crystal  space group  case  method  volume [Å^3/atom]  lab value
Mg3In2O6  R3m, #160  -  r²SCAN  12.7  -
ZrNiCuZn  F-43m  -  r2SCAN-L  14.5  -
Ag5Al  P4/mmm, #123  -1.5% uniaxial strain along [100]  DFT-LDA  15.8  -
chalcopyrite AgInSe2  I-42d  +1.5% biaxial strain in the (110) plane  optPBE-vdW  29.8  unstrained AgInSe2 (I-42d): volume 27.00 Å³/atom (diffraction)
Na4Au2PAs  Amm2, #38  -  HISS  22.3  -
BaSrZn4  Immm, #71  -  r²SCAN  26.6  -
ζ-Ti4N3  -  -  r²SCAN  10.7  -
Ti3Zr  Pmm2, #25  -  GGA-PBEsol  18.2  -
CaMgZn2Al  I-4m2, #119  -  rVV10  21.1  -
BaPdZn2Ge  Imm2  at 2 GPa  GGA-PBEsol  20.1  -
K2CaCdP2  P-4m2, #115  -  DFT-LDA  25.8  -
AgSc2AsSe2  I-4m2, #119  +3% uniaxial strain along [100]  r²SCAN  27.8  -